LuCoC2 (Amm2) was studied in revPBE+D3, where its compressional wave velocity v_p equals 5.87 km s⁻¹, its shear-wave speed equals 3.39 km s⁻¹ and its Debye characteristic temperature equals 497 K. When it is measured, the Debye temperature is 444 K (orthorhombic CeNiC2-type, calorimetric, low temperature specific heat).